Compound	Space group	Case	Theory	Remark	Result	experimental value
GaBP2	R3m	-	DFT-LDA	-	volume per atom 15.4 Å3/atom	-
InAl3O6	R32	R3 order with 38% unlike pairs	GGA-PBE	-	directional harmonic mean hole mass ⟨1/m_h*⟩⁻¹ 1.905 mₑ; configurational energy relative to the ordered R3 structure containing 50% unlike pairs 2.962 meV atom⁻¹	-
wurtzite MgSe	P63mc	-	GW (G0W0 from PBE)	-	computed band gap 4.06 eV	MgSe (zinc blende, F-43m): band gap 4.05 eV (300 K)
Ga4TeSe3	P3m1	(0001)-plane biaxial strain: -2%	PBE+D3(BJ)	-	volume per atom 25.1 Å3/atom	-
ZrHfSi2	P21/c	-	GGA-PBEsol	-	formation energy per atom -0.96 eV per atom	-
Mo5Ti3CN7	Cm	(010)-plane biaxial strain: +1.2%	GGA-PBE	-	density of states N(E) averaged over approximately E_F ± 0.4 eV 0.400 states/eV per atom; total energy per atom referenced to zero strain 5.665 meV atom⁻¹; average in-plane stress (σ_xx + σ_yy)/2 (tensile > 0) 7.778 GPa	-
wurtzite SiGe	P63mc	-	GGA-PBE	-	computed lowest direct bandgap 0.534 eV	-
In2MgSiO6	I4/m	-	r2SCAN meta-GGA	doubtful: it includes the strain energy of another functional's geometry	formation energy per atom -2.18 eV per atom	-
BaFCl	F-43m	-	DFT-LDA	-	volume per atom 25.5 Å3/atom	BaFCl (P4/nmm): volume 23.56 Å³/atom (diffraction)
β-Sn3N4	P63/m	(11-20)-plane biaxial strain: +2%	GGA-PBE	-	volume per atom 17.4 Å3/atom	-
Rb2AgYCl6	Fm-3m	-	r2SCAN meta-GGA	-	density 3.216 g/cc; average nearest-neighbor distance 2.852 Å; cell length a 10.62 Å; average of the 6 shortest interatomic distances from the Y site 2.616 Å	-
Ti2Sn	P63/mmc	+0.5% biaxial strain in the (0001) plane	GGA-PBEsol	-	total energy per atom referenced to zero strain 0.706 meV atom⁻¹; average in-plane stress (σ_xx + σ_yy)/2 (tensile > 0) 1.559 GPa	-
ZnPt3	P4/mmm	on the lattice of FePt3	AM05	-	density of states N(E) averaged over approximately E_F ± 0.4 eV 0.737 states/eV per atom	-
cassiterite (SnO2)	-	(110)-plane biaxial strain: -2%	GGA-PBEsol	-	total energy per atom referenced to zero strain 17.04 meV atom⁻¹; average in-plane stress (σ_xx + σ_yy)/2 (tensile > 0) -11.50 GPa	-
Ge2Bi2Te5	Cm	(001)-plane biaxial strain: -1.6%	GGA-PBEsol	-	total energy per atom referenced to zero strain 5.088 meV atom⁻¹; average in-plane stress (σ_xx + σ_yy)/2 (tensile > 0) -1.687 GPa	-
AlIn2P2As	I-4m2	-	GGA-PBEsol	without LO-TO splitting	maximum zone-center phonon frequency (no LO-TO splitting) 395 cm⁻¹	-